Simulation summary

Q: What does GGA-PBEsol give for tetragonal Sc5Ir4In (space group #123)?
A: The volume is 17.5 Å³ per atom.

Q: What does LAK give for a (100) slab of orthorhombic ZrSe2 (space group #29) (thickness t = 13.3 Å)?
A: The electron affinity is 3.24 eV.
In experiments on ZrSe2 (P-3m1), the electron affinity is 5.02 eV ((001) face, photoemission threshold minus known band gap).

Task: estimate the v2-sregTM result for Te3As4 (space group C2/m).
Answer: calculated band gap 0.00 eV

Task: estimate the AM05 result for Nb substituting for Zr in AlB2-type ZrB2 (space group P6/mmm) (1 in 8) (remark: doubtful: it includes the strain energy of another functional's geometry).
Answer: substitution energy 0.86 eV

Task: estimate the r²SCAN result for a neutral vacant Zr site (Va_{Zr}) (site 2 of 3) in hexagonal HfZr2N3 (space group #187) (calculated in a cell of 48 atoms).
Answer: density of states within about 0.4 eV of the Fermi level 0.247 states/eV per atom

Q: What does GGA-PBEsol give for the (110) surface of Ta8Nb (space group I4/mmm) (20.9 Å film)?
A: The surface energy is 2.62 J/m².

Task: estimate the HSE result for a (001) slab of cubic CoAsTe (space group #198) (thickness t = 8.9 Å).
Answer: ionization potential 5.31 eV

Q: What does HSE give for Ru substituting for Ir (Ru_{Ir}) in rhombohedral LaIr2CoAl4 (space group #166) (on 1 of 8 sublattice sites)?
A: The density of states within about 0.4 eV of the Fermi level is 0.318 states/eV per atom.

Task: estimate the OFR2 result for a (0001) slab of rhombohedral Pd2Se3 (space group #167) (thickness t = 10.9 Å).
Answer: density of states within about 0.4 eV of the Fermi level 0.506 states/eV per atom

Task: estimate the GGA-PBEsol result for a (10-10)-oriented slab of Ca3Mg3In2Ga (thickness t ≈ 14 Å (ordered-cell indices), Li substitution at the outermost Ca sites).
Answer: calculated band gap 0.00 eV

Q: What does MS1 give for LuScMn2Ru2Si4 (space group C222)?
A: The net magnetic moment is 0.55 μB per atom.

Task: estimate the PET-OMat-S (machine-learned potential) result for tetragonal TiCo2Sn (space group #123).
Answer: volume 14.3 Å³ per atom
Experiment gives TiCo2Sn (Fm-3m) a volume of 13.91 Å³/atom (diffraction).

Q: What does PBEsol+D3(BJ) give for In4SeS (space group C2/m)?
A: The calculated band gap is 0.00 eV.

Q: What does SCAN+rVV10 give for monoclinic La4SnPbO10 (space group #10)?
A: The formation energy is -2.98 eV per atom.

Task: estimate the optB88-vdW result for neutral interstitial N (N_{i}) in cubic Sr4Ag (space group #221) (calculated in a cell of 35 atoms).
Answer: density of states within about 0.4 eV of the Fermi level 0.861 states/eV per atom

Task: estimate the GGA-PBEsol result for a neutral vacant Al site (Va_{Al}) (4-fold site) in tetragonal LaAl3Si (space group #107) (calculated in a cell of 25 atoms).
Answer: density of states within about 0.4 eV of the Fermi level 0.476 states/eV per atom